First-principles data

ZnHf2Zr3Ta2O16 in P1, temperature: 300 | Boltzmann equation in r2SCAN | κl,avg at T = 300 K (r²SCAN): 3.57 W/mK | lattice contribution to the thermal conductivity along the least conducting axis at 300 K, calculated by solving the BTE with the r²SCAN functional: 2.85 W/mK | r2SCAN Boltzmann-transport lattice thermal conductivity anisotropy (highest/lowest direction) at 300 K: 1.49 | mean phonon Γ/ω (r2SCAN, 300 K): 2.5 % | Wigner coherence term as a fraction of the total lattice thermal conductivity at 300 K (r2SCAN, Boltzmann transport): 20.32 %
Be3GePN5 in P21, temperature: 300 | Boltzmann equation in r2SCAN | κl,avg at T = 300 K (r²SCAN): 56.5 W/mK | lattice contribution to the thermal conductivity along the least conducting axis at 300 K, calculated by solving the BTE with the r²SCAN functional: 43.38 W/mK | r2SCAN Boltzmann-transport lattice thermal conductivity anisotropy (highest/lowest direction) at 300 K: 1.57 | ⟨Γ/ω⟩ (phonon BTE, r2SCAN, 300 K): 0.22 % | Wigner coherence term as a fraction of the total lattice thermal conductivity at 300 K (r2SCAN, Boltzmann transport): 0.33 %
ordered Na3BiMgHg0.5Cd0.5O6 in P2, temperature: 300 | Boltzmann equation in r2SCAN | κl,avg at T = 300 K (r²SCAN): 2.49 W/mK | lattice contribution to the thermal conductivity along the least conducting axis at 300 K, calculated by solving the BTE with the r²SCAN functional: 2.00 W/mK | r2SCAN Boltzmann-transport lattice thermal conductivity anisotropy (highest/lowest direction) at 300 K: 1.39 | mean phonon Γ/ω (r2SCAN, 300 K): 3.0 % | Wigner coherence term as a fraction of the total lattice thermal conductivity at 300 K (r2SCAN, Boltzmann transport): 15.53 %
AcTaO4 in P21/c, temperature: 300 | Boltzmann equation in r2SCAN | κl,avg at T = 300 K (r²SCAN): 1.25 W/mK | lattice contribution to the thermal conductivity along the least conducting axis at 300 K, calculated by solving the BTE with the r²SCAN functional: 1.07 W/mK | r2SCAN Boltzmann-transport lattice thermal conductivity anisotropy (highest/lowest direction) at 300 K: 1.28 | mean phonon Γ/ω (r2SCAN, 300 K): 3.5 % | Wigner coherence term as a fraction of the total lattice thermal conductivity at 300 K (r2SCAN, Boltzmann transport): 43.00 %
B2O3 in Imm2, temperature: 300 | Boltzmann equation in r2SCAN | κl,avg at T = 300 K (r²SCAN): 140.4 W/mK | lattice contribution to the thermal conductivity along the least conducting axis at 300 K, calculated by solving the BTE with the r²SCAN functional: 100.53 W/mK | r2SCAN Boltzmann-transport lattice thermal conductivity anisotropy (highest/lowest direction) at 300 K: 1.98 | ⟨Γ/ω⟩ (phonon BTE, r2SCAN, 300 K): 0.38 % | Wigner coherence term as a fraction of the total lattice thermal conductivity at 300 K (r2SCAN, Boltzmann transport): 0.20 %; vs measured: B2O3 (amorphous): thermal conductivity = 0.52 W/(m K) (298 K, hot-wire)
pyrite-type magnesium peroxide, temperature: 300 | Boltzmann equation in r2SCAN | κl,avg at T = 300 K (r²SCAN): 39.5 W/mK | lattice contribution to the thermal conductivity along the least conducting axis at 300 K, calculated by solving the BTE with the r²SCAN functional: 39.49 W/mK | r2SCAN Boltzmann-transport lattice thermal conductivity anisotropy (highest/lowest direction) at 300 K: 1.00 | ⟨Γ/ω⟩ (phonon BTE, r2SCAN, 300 K): 0.80 % | Wigner coherence term as a fraction of the total lattice thermal conductivity at 300 K (r2SCAN, Boltzmann transport): 2.00 %
CoSc6AlO12 in R-3, temperature: 300 | Boltzmann equation in r2SCAN | κl,avg at T = 300 K (r²SCAN): 18.3 W/mK | lattice contribution to the thermal conductivity along the least conducting axis at 300 K, calculated by solving the BTE with the r²SCAN functional: 16.40 W/mK | r2SCAN Boltzmann-transport lattice thermal conductivity anisotropy (highest/lowest direction) at 300 K: 1.17 | ⟨Γ/ω⟩ (phonon BTE, r2SCAN, 300 K): 0.96 % | Wigner coherence term as a fraction of the total lattice thermal conductivity at 300 K (r2SCAN, Boltzmann transport): 3.82 %
V2Rh2Ge9 in Imm2, temperature: 300 | Boltzmann equation in r2SCAN | κl,avg at T = 300 K (r²SCAN): 12.5 W/mK | ⟨Γ/ω⟩ (phonon BTE, r2SCAN, 300 K): 0.52 % | Wigner coherence term as a fraction of the total lattice thermal conductivity at 300 K (r2SCAN, Boltzmann transport): 2.25 %
CaPtO3 in Cmcm, temperature: 300 | Boltzmann equation in r2SCAN | κl,avg at T = 300 K (r²SCAN): 26.9 W/mK | lattice contribution to the thermal conductivity along the least conducting axis at 300 K, calculated by solving the BTE with the r²SCAN functional: 12.21 W/mK | r2SCAN Boltzmann-transport lattice thermal conductivity anisotropy (highest/lowest direction) at 300 K: 3.81 | ⟨Γ/ω⟩ (phonon BTE, r2SCAN, 300 K): 0.72 % | Wigner coherence term as a fraction of the total lattice thermal conductivity at 300 K (r2SCAN, Boltzmann transport): 0.72 %
SiB4O8 in C2, temperature: 300 | Boltzmann equation in r2SCAN | κl,avg at T = 300 K (r²SCAN): 54.3 W/mK | lattice contribution to the thermal conductivity along the least conducting axis at 300 K, calculated by solving the BTE with the r²SCAN functional: 48.46 W/mK | r2SCAN Boltzmann-transport lattice thermal conductivity anisotropy (highest/lowest direction) at 300 K: 1.26 | ⟨Γ/ω⟩ (phonon BTE, r2SCAN, 300 K): 0.47 % | Wigner coherence term as a fraction of the total lattice thermal conductivity at 300 K (r2SCAN, Boltzmann transport): 0.43 %
Ca2LaTaO6 in P21, temperature: 300 | Boltzmann equation in r2SCAN | κl,avg at T = 300 K (r²SCAN): 2.01 W/mK | lattice contribution to the thermal conductivity along the least conducting axis at 300 K, calculated by solving the BTE with the r²SCAN functional: 1.99 W/mK | r2SCAN Boltzmann-transport lattice thermal conductivity anisotropy (highest/lowest direction) at 300 K: 1.03 | mean phonon Γ/ω (r2SCAN, 300 K): 3.9 % | Wigner coherence term as a fraction of the total lattice thermal conductivity at 300 K (r2SCAN, Boltzmann transport): 26.67 %
beryllium selenate (BeSeO4) in I-4, temperature: 300 | Boltzmann equation in r2SCAN | κl,avg at T = 300 K (r²SCAN): 17.5 W/mK | lattice contribution to the thermal conductivity along the least conducting axis at 300 K, calculated by solving the BTE with the r²SCAN functional: 14.41 W/mK | r2SCAN Boltzmann-transport lattice thermal conductivity anisotropy (highest/lowest direction) at 300 K: 1.33 | ⟨Γ/ω⟩ (phonon BTE, r2SCAN, 300 K): 1.10 % | Wigner coherence term as a fraction of the total lattice thermal conductivity at 300 K (r2SCAN, Boltzmann transport): 0.69 %
Cu3Zn2AsO6 in R-3c, temperature: 300 | Boltzmann equation in r2SCAN | κl,avg at T = 300 K (r²SCAN): 8.2 W/mK | lattice contribution to the thermal conductivity along the least conducting axis at 300 K, calculated by solving the BTE with the r²SCAN functional: 7.45 W/mK | r2SCAN Boltzmann-transport lattice thermal conductivity anisotropy (highest/lowest direction) at 300 K: 1.14 | ⟨Γ/ω⟩ (phonon BTE, r2SCAN, 300 K): 2.24 % | Wigner coherence term as a fraction of the total lattice thermal conductivity at 300 K (r2SCAN, Boltzmann transport): 6.00 %
MgBeMn2Al4Mo3O16 in P3m1, temperature: 300 | Boltzmann equation in r2SCAN (remark: without scattering by spins) | κl,avg at T = 300 K (r²SCAN): 11.4 W/mK | lattice contribution to the thermal conductivity along the least conducting axis at 300 K, calculated by solving the BTE with the r²SCAN functional: 8.00 W/mK | r2SCAN Boltzmann-transport lattice thermal conductivity anisotropy (highest/lowest direction) at 300 K: 1.64
TlCu2AsS4 in Ama2, temperature: 300 | Boltzmann equation in r2SCAN | κl,avg at T = 300 K (r²SCAN): 0.58 W/mK | lattice contribution to the thermal conductivity along the least conducting axis at 300 K, calculated by solving the BTE with the r²SCAN functional: 0.54 W/mK | r2SCAN Boltzmann-transport lattice thermal conductivity anisotropy (highest/lowest direction) at 300 K: 1.11 | ⟨Γ/ω⟩ (phonon BTE, r2SCAN, 300 K): 7.28 % | Wigner coherence term as a fraction of the total lattice thermal conductivity at 300 K (r2SCAN, Boltzmann transport): 25.55 %
PbTiTeO6 in Pna21, temperature: 300 | Boltzmann equation in r2SCAN | κl,avg at T = 300 K (r²SCAN): 2.59 W/mK | lattice contribution to the thermal conductivity along the least conducting axis at 300 K, calculated by solving the BTE with the r²SCAN functional: 1.97 W/mK | r2SCAN Boltzmann-transport lattice thermal conductivity anisotropy (highest/lowest direction) at 300 K: 1.89 | mean phonon Γ/ω (r2SCAN, 300 K): 2.5 % | Wigner coherence term as a fraction of the total lattice thermal conductivity at 300 K (r2SCAN, Boltzmann transport): 23.01 %
silicon dioxide (SiO2) in C2/m, temperature: 300 | Boltzmann equation in r2SCAN | κl,avg at T = 300 K (r²SCAN): 5.28 W/mK | lattice contribution to the thermal conductivity along the least conducting axis at 300 K, calculated by solving the BTE with the r²SCAN functional: 4.17 W/mK | r2SCAN Boltzmann-transport lattice thermal conductivity anisotropy (highest/lowest direction) at 300 K: 1.63 | mean phonon Γ/ω (r2SCAN, 300 K): 1.3 % | Wigner coherence term as a fraction of the total lattice thermal conductivity at 300 K (r2SCAN, Boltzmann transport): 18.00 %; vs measured: SiO2 (amorphous, fused silica (transparent)): thermal conductivity = 1.38 W/(m K)
ordered Ga0.5Al0.5P in R3m, temperature: 300 | Boltzmann equation in r2SCAN | κl,avg at T = 300 K (r²SCAN): 55.3 W/mK | lattice contribution to the thermal conductivity along the least conducting axis at 300 K, calculated by solving the BTE with the r²SCAN functional: 45.87 W/mK | r2SCAN Boltzmann-transport lattice thermal conductivity anisotropy (highest/lowest direction) at 300 K: 1.31 | ⟨Γ/ω⟩ (phonon BTE, r2SCAN, 300 K): 0.50 % | Wigner coherence term as a fraction of the total lattice thermal conductivity at 300 K (r2SCAN, Boltzmann transport): 0.00 %
Pb2Be4O7 in P63mc, temperature: 300 | Boltzmann equation in r2SCAN | κl,avg at T = 300 K (r²SCAN): 2.06 W/mK | lattice contribution to the thermal conductivity along the least conducting axis at 300 K, calculated by solving the BTE with the r²SCAN functional: 1.95 W/mK | r2SCAN Boltzmann-transport lattice thermal conductivity anisotropy (highest/lowest direction) at 300 K: 1.08 | mean phonon Γ/ω (r2SCAN, 300 K): 4.3 % | Wigner coherence term as a fraction of the total lattice thermal conductivity at 300 K (r2SCAN, Boltzmann transport): 25.44 %
NdYO2(O2) in Cm, temperature: 300 | Boltzmann equation in r2SCAN | κl,avg at T = 300 K (r²SCAN): 10.4 W/mK | lattice contribution to the thermal conductivity along the least conducting axis at 300 K, calculated by solving the BTE with the r²SCAN functional: 8.63 W/mK | r2SCAN Boltzmann-transport lattice thermal conductivity anisotropy (highest/lowest direction) at 300 K: 1.32 | ⟨Γ/ω⟩ (phonon BTE, r2SCAN, 300 K): 1.66 % | Wigner coherence term as a fraction of the total lattice thermal conductivity at 300 K (r2SCAN, Boltzmann transport): 1.68 %
Li2NiSi2 in I41/amd, temperature: 300 | Boltzmann equation in r2SCAN (remark: without scattering by electrons; metallic, and in good metals electrons carry most of the heat; the lattice part leaves out scattering by electrons, so may be too high) | κl,avg at T = 300 K (r²SCAN): 4.3 W/mK | lattice contribution to the thermal conductivity along the least conducting axis at 300 K, calculated by solving the BTE with the r²SCAN functional: 4.04 W/mK | r2SCAN Boltzmann-transport lattice thermal conductivity anisotropy (highest/lowest direction) at 300 K: 1.19
marcasite-type RuTe2 in Pnnm, temperature: 300 | Boltzmann equation in r2SCAN | κl,avg at T = 300 K (r²SCAN): 23.3 W/mK | lattice contribution to the thermal conductivity along the least conducting axis at 300 K, calculated by solving the BTE with the r²SCAN functional: 21.16 W/mK | r2SCAN Boltzmann-transport lattice thermal conductivity anisotropy (highest/lowest direction) at 300 K: 1.24 | ⟨Γ/ω⟩ (phonon BTE, r2SCAN, 300 K): 0.20 % | Wigner coherence term as a fraction of the total lattice thermal conductivity at 300 K (r2SCAN, Boltzmann transport): 0.17 %
Ga2AlN3 in P3m1, temperature: 300 | Boltzmann equation in r2SCAN | κl,avg at T = 300 K (r²SCAN): 121.2 W/mK | lattice contribution to the thermal conductivity along the least conducting axis at 300 K, calculated by solving the BTE with the r²SCAN functional: 72.48 W/mK | r2SCAN Boltzmann-transport lattice thermal conductivity anisotropy (highest/lowest direction) at 300 K: 2.01 | ⟨Γ/ω⟩ (phonon BTE, r2SCAN, 300 K): 0.20 %
BeGa2GeN4 in I-4, temperature: 300 | Boltzmann equation in r2SCAN | κl,avg at T = 300 K (r²SCAN): 75.1 W/mK | lattice contribution to the thermal conductivity along the least conducting axis at 300 K, calculated by solving the BTE with the r²SCAN functional: 71.39 W/mK | r2SCAN Boltzmann-transport lattice thermal conductivity anisotropy (highest/lowest direction) at 300 K: 1.08 | ⟨Γ/ω⟩ (phonon BTE, r2SCAN, 300 K): 0.27 % | Wigner coherence term as a fraction of the total lattice thermal conductivity at 300 K (r2SCAN, Boltzmann transport): 0.12 %
ordered Cs1.5Rb0.5PbSi in P-42c, temperature: 300 | Boltzmann equation in r2SCAN | κl,avg at T = 300 K (r²SCAN): 0.14 W/mK | lattice contribution to the thermal conductivity along the least conducting axis at 300 K, calculated by solving the BTE with the r²SCAN functional: 0.13 W/mK | r2SCAN Boltzmann-transport lattice thermal conductivity anisotropy (highest/lowest direction) at 300 K: 1.10 | ⟨Γ/ω⟩ (phonon BTE, r2SCAN, 300 K): 7.21 % | Wigner coherence term as a fraction of the total lattice thermal conductivity at 300 K (r2SCAN, Boltzmann transport): 68.11 %
pyrochlore Y2Pt2O7, temperature: 300 | Boltzmann equation in r2SCAN | κl,avg at T = 300 K (r²SCAN): 21.0 W/mK | lattice contribution to the thermal conductivity along the least conducting axis at 300 K, calculated by solving the BTE with the r²SCAN functional: 20.99 W/mK | r2SCAN Boltzmann-transport lattice thermal conductivity anisotropy (highest/lowest direction) at 300 K: 1.00 | ⟨Γ/ω⟩ (phonon BTE, r2SCAN, 300 K): 1.30 % | Wigner coherence term as a fraction of the total lattice thermal conductivity at 300 K (r2SCAN, Boltzmann transport): 3.00 %
CsTe2O6 in R-3m, temperature: 300 | Boltzmann equation in r2SCAN | κl,avg at T = 300 K (r²SCAN): 2.56 W/mK | lattice contribution to the thermal conductivity along the least conducting axis at 300 K, calculated by solving the BTE with the r²SCAN functional: 2.52 W/mK | r2SCAN Boltzmann-transport lattice thermal conductivity anisotropy (highest/lowest direction) at 300 K: 1.03 | mean phonon Γ/ω (r2SCAN, 300 K): 2.6 % | Wigner coherence term as a fraction of the total lattice thermal conductivity at 300 K (r2SCAN, Boltzmann transport): 15.05 %
rhombohedral Lu6MoO12 in R-3, temperature: 300 | Boltzmann equation in r2SCAN | κl,avg at T = 300 K (r²SCAN): 3.06 W/mK | lattice contribution to the thermal conductivity along the least conducting axis at 300 K, calculated by solving the BTE with the r²SCAN functional: 2.77 W/mK | r2SCAN Boltzmann-transport lattice thermal conductivity anisotropy (highest/lowest direction) at 300 K: 1.31 | mean phonon Γ/ω (r2SCAN, 300 K): 3.0 % | Wigner coherence term as a fraction of the total lattice thermal conductivity at 300 K (r2SCAN, Boltzmann transport): 15.91 %
ordered Cs0.5Rb0.5Al3GeSb2 in Pm, temperature: 300 | Boltzmann equation in r2SCAN | κl,avg at T = 300 K (r²SCAN): 1.05 W/mK | lattice contribution to the thermal conductivity along the least conducting axis at 300 K, calculated by solving the BTE with the r²SCAN functional: 0.98 W/mK | r2SCAN Boltzmann-transport lattice thermal conductivity anisotropy (highest/lowest direction) at 300 K: 1.15 | ⟨Γ/ω⟩ (phonon BTE, r2SCAN, 300 K): 3.12 % | Wigner coherence term as a fraction of the total lattice thermal conductivity at 300 K (r2SCAN, Boltzmann transport): 11.19 %
Zn3BeSe4 in R3m, temperature: 300 | Boltzmann equation in r2SCAN | κl,avg at T = 300 K (r²SCAN): 15.3 W/mK | lattice contribution to the thermal conductivity along the least conducting axis at 300 K, calculated by solving the BTE with the r²SCAN functional: 13.80 W/mK | r2SCAN Boltzmann-transport lattice thermal conductivity anisotropy (highest/lowest direction) at 300 K: 1.16 | ⟨Γ/ω⟩ (phonon BTE, r2SCAN, 300 K): 1.17 % | Wigner coherence term as a fraction of the total lattice thermal conductivity at 300 K (r2SCAN, Boltzmann transport): 1.25 %
tetragonal zircon BiVO4 in I41/amd, temperature: 300 | Boltzmann equation in r2SCAN | κl,avg at T = 300 K (r²SCAN): 1.85 W/mK | lattice contribution to the thermal conductivity along the least conducting axis at 300 K, calculated by solving the BTE with the r²SCAN functional: 1.53 W/mK | r2SCAN Boltzmann-transport lattice thermal conductivity anisotropy (highest/lowest direction) at 300 K: 1.64 | ⟨Γ/ω⟩ (phonon BTE, r2SCAN, 300 K): 6.48 % | Wigner coherence term as a fraction of the total lattice thermal conductivity at 300 K (r2SCAN, Boltzmann transport): 23.71 %; vs measured: BiVO4 (C2/c): thermal conductivity = 1.74 W/(m K) (polycrystal, 96% dense, 295 K, laser flash diffusivity with DSC heat capacity)
ordered Sr0.5Ca0.5TiPd2Sb2 in I-4, temperature: 300 | Boltzmann equation in r2SCAN | κl,avg at T = 300 K (r²SCAN): 2.49 W/mK | lattice contribution to the thermal conductivity along the least conducting axis at 300 K, calculated by solving the BTE with the r²SCAN functional: 2.46 W/mK | r2SCAN Boltzmann-transport lattice thermal conductivity anisotropy (highest/lowest direction) at 300 K: 1.03 | ⟨Γ/ω⟩ (phonon BTE, r2SCAN, 300 K): 1.20 % | Wigner coherence term as a fraction of the total lattice thermal conductivity at 300 K (r2SCAN, Boltzmann transport): 6.00 %